Task: estimate the r2SCAN meta-GGA result for the B2 IrGa(110) surface (10.8-Å-thick slab) (remark: doubtful: it includes the strain energy of another functional's geometry).
Answer: specific surface energy 1.29 J/m^2

Task: estimate the r2SCAN meta-GGA result for a Ti_Si^{0} center in C54 TiSi2 (supercell of 36 atoms).
Answer: average DOS within approximately ±0.4 eV of the Fermi level 0.400 states/eV per atom

Task: estimate the WC result for Y2TaNbO8 (yttrium tantalum niobium oxide) (space group C2, no. 5) (remark: doubtful: it includes the strain energy of another functional's geometry).
Answer: E_f -3.31 eV atom⁻¹

Task: estimate the DFT-LDA result for the (110) facet of Pt-Al compound PtAl (space group P4/mmm, no. 123) (4.5-Å-thick slab) (remark: doubtful: it includes the strain energy of another functional's geometry).
Answer: specific surface energy 1.46 J/m^2

Task: estimate the r2SCAN meta-GGA result for the fluorite-type LaH2(110) surface (4.0-Å-thick slab) (remark: doubtful: it includes the strain energy of another functional's geometry).
Answer: specific surface energy 0.91 J/m^2

Task: estimate the DFT (PBEsol) result for the (010) surface of NbW2Mo (space group Imm2) (6.8 Å film).
Answer: workfunction 4.81 eV

Task: estimate the DFT (PBE) result for the SnGeN2(010) surface (space group Ima2, no. 46) (3.9-Å-thick slab).
Answer: E_vac − E_VBM 4.95 eV

Q: What does DFT (PBEsol) give for the (010) facet of Ga-Al compound Ga2Al3 (space group Immm, no. 71) (4.1-Å-thick slab)?
A: The average distance from each atom to its closest neighbor is 2.751 Å, the film thickness t from the outermost nuclear positions is 2.265 Å and the minimum interatomic distance is 2.741 Å.

Q: What does r2SCAN meta-GGA give for Hg8SSeTe6 (space group Pmm2, no. 25)?
A: The density is 7.679 g cm⁻³, the average distance from each atom to its closest neighbor is 2.736 Å, the unit-cell edge length a is 9.131 Å, the cell parameter along the b axis is 9.146 Å, the lattice parameter c is 6.425 Å and the mean nearest-neighbour (NN) distance of mercury for a coordination number of 4 is 2.796 Å.

Task: estimate the DFT-LDA result for zinc-blende SnGe.
Answer: average DOS within approximately ±0.4 eV of the Fermi level 0.042 states/eV per atom, polycrystalline shear modulus in the Voigt-Reuss-Hill approximation 36.84 GPa, Hill-averaged Young's modulus 90.54 GPa, elastic constant C11 91.53 GPa, elastic constant C12 37.71 GPa and elastic constant C44 45.46 GPa

Q: What does MEAM (force field) give for the (010) surface of MnFe3 (space group Cmmm) (4.0 Å film)?
A: The specific surface energy is 2.14 J/m^2.

Q: What does DFT (PBEsol) give for In3Al2P5 (space group I-4m2) (remark: without LO-TO splitting)?
A: The highest Γ-point phonon frequency is 423 cm⁻¹.

Q: What does revPBE+D3(BJ) give for a Te_Br center in LiH2OBr (space group Cmcm, no. 63) (25% Te doping) (remark: doubtful)?
A: The total spin moment per cell is 0.332 μ_B and the maximum local spin moment is 0.271 μ_B.

Task: estimate the DFT (PBE) result for a Zn_Ru center in Ru-Co-Al compound RuCoAl2 (space group Fm-3m, no. 225) (1/8 substitution) (remark: doubtful).
Answer: energy of substitution 1.03 eV

Q: What does DFT (PBEsol) give for the (010) surface of FeAsS (space group P21/c) (5.6 Å film) (remark: doubtful)?
A: The average distance from each atom to its closest neighbor is 2.186 Å, the film thickness t from the outermost nuclear positions is 4.329 Å and the minimum interatomic distance is 2.105 Å.

As measured, MgZn3O4 (alloy, P63mc) has a band gap of 3.83 eV (film, optical absorption).
Task: estimate the HSE06@PBE result for MgZn3O4 (magnesium zinc oxide) (space group P3m1, no. 156).
Answer: calculated minimum direct band gap 2.988 eV

Task: estimate the DFT-LDA result for the (010) surface of TiGeSi (space group Fdd2) (4.3 Å film).
Answer: specific surface energy 1.87 J/m^2

Task: estimate the PBE+D3(BJ) result for the Al3AsSb2(010) surface (space group Imm2, no. 44) (6.4-Å-thick slab).
Answer: E_vac − E_CBM 4.92 eV

Q: What does DFT-LDA give for a Sb_Ge center in GeSi2O6 (space group C2, no. 5) (1/4 substitution)?
A: The total spin moment per cell is 1 μ_B and the maximum local spin moment is 0.195 μ_B.

Q: What does PBE+D3(BJ) give for a H_i^{0} center in Hf3SSe5 (space group P3m1, no. 156) (supercell of 36 atoms) (remark: doubtful: the moment doesn't fit the electron count, so bands are partly filled on this k-mesh)?
A: The total spin moment per cell is 0.730 μ_B and the maximum local spin moment is 0.060 μ_B.

Q: What does DFT (PBE) give for the phenacite-type Ge3N4(0001) surface (6.2-Å-thick slab)?
A: The E_vac − E_VBM is 6.05 eV.

Q: What does r²SCAN+SOC give for the (11-20) facet of SrAlGe (strontium aluminum germanide) (space group P-6m2, no. 187) (8.6-Å-thick slab)?
A: The specific surface energy is 0.88 J/m^2.

Q: What does DFT (PBEsol) give for the Ti2SiGe3(001) surface (space group P2/c, no. 13) (8.7-Å-thick slab)?
A: The average distance from each atom to its closest neighbor is 2.561 Å, the film thickness t from the outermost nuclear positions is 6.906 Å and the minimum interatomic distance is 2.437 Å.

Task: estimate the DFT (PBEsol) result for a Pt_Co^{0} center in PtCoO2 delafossite (supercell of 28 atoms).
Answer: mean radial displacement of the defect's first coordination shell (positive outward) 0.103 Å and maximum change in position of a host atom 0.104 Å